Calculated properties

With r²SCANh, we obtain for SrZn<sub>2</sub>N<sub>2</sub> (P-3m1, trigonal) an average volume per atom of 13.3 Å3/atom.
Calculations on K<sub>2</sub>FeO<sub>3</sub> (C2/c, monoclinic) with r²SCAN+U yield an average volume per atom of 15.3 Å3/atom.
Calculations on RbTlEr4Ta2W4O24 (P2) with PBE0 yield an average volume per atom of 13.3 Å3/atom.
With r2SCAN, we obtain for Li<sub>16</sub>Cu<sub>5</sub>Al<sub>11</sub> (P-4m2, tetragonal) an average volume per atom of 14.4 Å3/atom.
Calculations on LiHfPtGa (F-43m, cubic) with HSE06 yield an average volume per atom of 15.4 Å3/atom.
With r²SCAN+rVV10, we obtain for ZnAlSbTe (Pmn21) an average volume per atom of 28.6 Å3/atom.
Calculations on tetragonal PbTiO<sub>3</sub> with HSEsol yield an average volume per atom of 12.7 Å3/atom. Experiment gives it a volume of 12.63 Å³/atom (diffraction).
With LDA, we obtain for LaSiO (R-3m, rhombohedral) an average volume per atom of 18.6 Å3/atom.
With r2SCAN, we obtain for HfC (P6<sub>3</sub>/mmc, hexagonal) an average volume per atom of 13.2 Å3/atom.
With r²SCAN+rVV10, we obtain for AgRh<sub>2</sub>Ir<sub>3</sub>Sb<sub>4</sub>Te<sub>8</sub> (P-3, trigonal) an average volume per atom of 23.0 Å3/atom.
With r²SCAN+rVV10, we obtain for GeAs4Se8 (F-43m) an average volume per atom of 25.4 Å3/atom.
With r2SCAN, we obtain for RbTaN<sub>2</sub> (I-42d, tetragonal) an average volume per atom of 19.6 Å3/atom.
With r2SCAN, we obtain for tetragonal Fe<sub>2</sub>B (I4/mcm, tetragonal) an average volume per atom of 9.2 Å3/atom. When it is measured, the volume is 9.24 Å³/atom (diffraction).
With r2SCAN, we obtain for La<sub>5</sub>GaTi<sub>4</sub>O<sub>17</sub> (Pnnm, orthorhombic) an average volume per atom of 12.5 Å3/atom.
Calculations on LuIr<sub>3</sub>Si<sub>7</sub> (R-3c, rhombohedral) with r2SCAN yield an average volume per atom of 15.0 Å3/atom.
Calculations on NaMgScTeSe<sub>2</sub> (R3m, rhombohedral) with r2SCAN yield an average volume per atom of 26.0 Å3/atom.
With r2SCAN, we obtain for Ti<sub>4</sub>NbN<sub>4</sub> (P3m1, trigonal) an average volume per atom of 10.6 Å3/atom.
With r²SCAN+U, we obtain for R-MnO<sub>2</sub> an average volume per atom of 10.0 Å3/atom. In experiments on MnO2 (Pnma), the volume is 9.96 Å³/atom (diffraction).
Calculations on LiGaO2 (P212121) with r2SCAN yield an average volume per atom of 10.8 Å3/atom. As measured, LiGaO2 (Pna21) has a volume of 10.75 Å³/atom (diffraction).
With r2SCAN, we obtain for MgCu<sub>3</sub>H (Pm-3m, cubic) an average volume per atom of 10.9 Å3/atom.
With r2SCAN, we obtain for Zn<sub>2</sub>HfSnN<sub>4</sub> (P2<sub>1</sub>, monoclinic) an average volume per atom of 13.4 Å3/atom.
Calculations on HfZrSe2S4 (Pm) with r²SCAN+rVV10 yield an average volume per atom of 21.6 Å3/atom.
With r2SCAN, we obtain for NaTlAl<sub>2</sub>(CN<sub>2</sub>)<sub>4</sub> (P2<sub>1</sub>2<sub>1</sub>2, orthorhombic) an average volume per atom of 11.9 Å3/atom.
With r2SCAN, we obtain for NbGe2 (Cmcm) an average volume per atom of 16.8 Å3/atom.
With r²SCANh, we obtain for AcSbSe<sub>3</sub> (P2<sub>1</sub>/c, monoclinic) an average volume per atom of 30.2 Å3/atom.
Calculations on TiNbO<sub>4</sub> (Pc, monoclinic) with r²SCAN+U yield an average volume per atom of 11.3 Å3/atom.
With r2SCAN, we obtain for Na2Sn2S3 (Cm) an average volume per atom of 26.1 Å3/atom.
With r2SCAN, we obtain for Be2Hf7O16 (Fm-3m) an average volume per atom of 11.3 Å3/atom.
Calculations on Hf4V3C3Cl8 (P-3m1) with r2SCAN yield an average volume per atom of 18.7 Å3/atom.
Calculations on Dy<sub>2</sub>HfRu<sub>3</sub> (P4/mmm, tetragonal) with PBEsol yield an average volume per atom of 17.9 Å3/atom.
With HSE06, we obtain for InGa<sub>4</sub>N<sub>5</sub> (Cmc2<sub>1</sub>, orthorhombic) an average volume per atom of 12.1 Å3/atom.
With r2SCAN, we obtain for Ag<sub>2</sub>MgGeO<sub>4</sub> (I-4, tetragonal) an average volume per atom of 13.7 Å3/atom.